Simulation summary

Formula  Symmetry  Case  Theory  Remark  Result  experimental value
cubic K2TaNbO6  Fm-3m  external pressure of 5 GPa  DFT (LDA)  doubtful  ε_s 353  KTa0.50Nb0.50O3 (alloy): static permittivity 290 (at 12.5 GHz, 350 nm film on R-plane sapphire, resonant cavity)
SrGaSnH  P3m1  -  DFT-r2SCAN  without LO-TO splitting  top zone-centre optical mode 1246 1/cm  -
Fe3CoB4  Pm  -1% uniaxial strain along [001]  DFT-PBEsol  -  electronic density of states near the Fermi level (within about 0.2 eV) 0.741 states/eV per atom; spin polarization near E_F -76.29 %; highest spin moment of any atom 1.155 μ_B; strain energy per atom 0.634 meV per atom; longitudinal stress in uniaxial tension (+) or compression (−) -2.297 GPa  -
tiemannite (mercury selenide)  -  -  PET-MAD-S 1.6 (machine-learned potential)  without LO-TO splitting  top zone-centre optical mode 112 1/cm  highest zone-centre phonon 133 cm⁻¹ (90 K, Raman scattering)
fluorite-type Al2Cu  -  -  r²SCAN+rVV10  -  elastic stiffness constant C44 71.10 GPa; Poisson's ratio (Hill) 0.252; longitudinal sound velocity v_l (polycrystalline) 6.824 km/s; polycrystalline transverse sound velocity 3.930 km/s; Θ_D (elastic) 519.8 K  Al2Cu (I4/mcm): Poisson's ratio 0.34, Debye temperature 402 K (single crystal, from elastic constants, pulse-echo-overlap elastic constants at 4.2 K)
trigonal LiSrLaZr3O9  P3m1  -  SevenNet-0 (machine-learned potential)  -  lowest zone-center optical phonon frequency (negative if imaginary) -168.2 1/cm  -
orthorhombic ZnSnPBi  I2_12_12_1  -  DFT-PBEsol  without LO-TO splitting  top zone-centre optical mode 304 1/cm  -
orthorhombic Ag2IBr  Imma  -  PET-OMAD-S (machine-learned potential)  -  configurational energy (P4/nmm ordering taken as zero) -1.582 meV per atom  -
rhombohedral MoSTe  R3m  -  rVV10  -  V/N 22 Å3/atom  -
tetragonal Hf2Zn  I4/mmm  -  MACE-MPA-0 (machine-learned potential)  -  lowest zone-center optical phonon frequency (negative if imaginary) 104.3 1/cm  -
hexagonal MoReS4  P-6m2  -  vdW-DF-cx  doubtful: it includes the strain energy of another functional's geometry  E_f -0.9 eV/atom  -
hexagonal In2SeS  P6_3mc  -  SCAN  -  hole effective mass m_h* harmonically averaged over directions 0.243 mₑ  -
trigonal ScAl2N3  P3m1  at the lattice parameters of GaAl2N3  PET-OMat-S (machine-learned potential)  without LO-TO splitting  top zone-centre optical mode 834 1/cm  -
tetragonal Ba2BiNbO6  P4/mmm  external pressure of 4 GPa  DFT (LDA)  -  theoretical band gap 0.0 eV  Ba2BiNbO6 (double perovskite, R-3): band gap 2.8 eV (film, 300 K, UV-vis-NIR absorption)
rhombohedral Mn2ZrSnO6  R3  -  DFT-r2SCAN  doubtful: it includes the strain energy of another functional's geometry  E_f -2.5 eV/atom  -
BiNbSe4  Cmmm  -  DFT-PBE  -  V/N 29 Å3/atom  -
orthorhombic manganese sulfide (MnS)  Cmc2_1  +0.75% strain applied along the [100] axis  PET-OMat-S+D3(BJ) (machine-learned potential)  doubtful  strain energy per atom 0.193 meV per atom; longitudinal stress in uniaxial tension (+) or compression (−) 0.343 GPa  -
tetragonal ScAlN2  P4/mmm  ε_biax = -1.6% in the (110) plane  DFT-r2SCAN  -  lowest zone-center optical phonon frequency (negative if imaginary) 53.45 1/cm  -
orthorhombic Pd3Au3Sn2  Pmm2  -  DFT-PBEsol  -  electronic density of states near the Fermi level (within about 0.2 eV) 0.404 states/eV per atom  -
rhombohedral BaZnF2Cl2  R-3m  -  HSE06@PBE  -  theoretical minimum direct energy gap 5.439 eV  -
trigonal WSnSeTe3  P3m1  -  PBE+D3(BJ)  -  E_f -0.1 eV/atom  -
monoclinic Pt3NiSi4  Pm  -  RPBE  doubtful: it includes the strain energy of another functional's geometry  E_f -0.6 eV/atom  -
trigonal Mo3ReS4Se4  P3m1  -  PBE+D3(BJ)  -  a-axis length 3.197 Å; c-axis lattice parameter 24.75 Å; crystallographic density D_x 6.961 g/cc; nearest-neighbor distance averaged over all atoms 2.450 Å; minimum distance from Mo to its nearest neighbors 2.402 Å; longest Mo–neighbour distance in the first coordination sphere 2.519 Å  -
LiBeSb  P63mc  -  HSE06@PBE  -  theoretical minimum direct energy gap 1.701 eV  -
Ba2VRuO6  Fmmm  -  PBE+U  -  E_f -2.5 eV/atom  -
tetragonal ZnSn3O4  I4mm  -1% strain applied along the [001] axis  PBE+D3(BJ)  -  lowest zone-center optical phonon frequency (negative if imaginary) 78.11 1/cm; one-third of the trace of the high-frequency dielectric tensor 7.589; orientationally averaged refractive index in the long-wavelength limit 2.755  -
trigonal MgZnPI  P3m1  external pressure of 8 GPa  PBE+D3  -  hole effective mass m_h* harmonically averaged over directions 0.588 mₑ  -
monoclinic ZrGeSiO6  P2  -  DFT-PBE  -  effective mass of electrons 0.84 mₑ  -
monoclinic WMoO6  Pm  -  rev-vdW-DF2  -  minimum distance from W to its nearest neighbors 1.713 Å; longest W–neighbour distance in the first coordination sphere 2.037 Å  -
V2TaAsS6  Cm  -  PBE+D3(BJ)  -  ⟨d⟩ from the Ta site to its 3 NNs 2.432 Å  -
orthorhombic TiZr2TaSi4  Pmm2  -  DFT-r2SCAN  doubtful: it includes the strain energy of another functional's geometry  E_f -0.4 eV/atom  -
trigonal Sc2InN3  P-3m1  -  DFT-PBEsol  -  theoretical band gap 1.0 eV  -